DFT results

With LDA, we obtain for Ag3Hg2In3Se8 in P-4 a volume of 27.6 A^3/atom. Calculations on lutetium dodecaboride in Fm-3m with SCAN+rVV10 yield a computed band-gap energy of 0.00 eV. Measurements on it find a band gap of 0 eV (a metal, no gap). With PBEsol, we obtain for CaLa2Ni4Ga2 in C2/m (+1.5% shear strain between [001] and [010]) a DOS near E_F (about ±0.2 eV) of 0.623 states/eV per atom, a ΔE vs. the undeformed cell of 0.569 meV per atom and a τ of 0.622 GPa. With SevenNet-l3i5 (machine-learned potential), we obtain for Sr2Hg2As3 in C2/m a formation enthalpy of -0.66 eV/atom. Calculations on boron nitride in F-43m ((111) biaxial strain, ε = -2%) with PBEsol yield an ε(0) of 6.7. Experiment gives unstrained BN (F-43m) a static permittivity of 7.1 (300 K, infrared reflectivity). With PBEsol, we obtain for ZnGe2O5 in C2/c a CBM effective mass of 0.25 m₀. Calculations on Sr3NiN3 in Cmcm with MACE-MPA-0 (machine-learned potential) yield a formation enthalpy of -0.45 eV/atom. Calculations on Rb2CaMgAs2 in P-4m2 with r²SCAN yield a CBM effective mass of 0.19 m₀. Calculations on B7NAs6 in I-4m2 with PBEsol yield a formation enthalpy of 0.06 eV/atom. Calculations on Mn4Co8ZnIn3 in Pm-3m with PBEsol+DMFT yield a long-time d-shell moment in the paramagnet (maximum over sites) of 3.544 Bohr magnetons and a maximum equal-time d-shell moment of 3.695 Bohr magnetons. With r²SCAN, we obtain for PtFe2CoNi in P4mm (remark: doubtful: it includes the strain energy of another functional's geometry) a formation enthalpy of -0.14 eV/atom. Calculations on AlSbSe in P2_1/m (at the lattice parameters of AlAsSe) with r2SCAN+D3(BJ) yield a computed band-gap energy of 0.83 eV.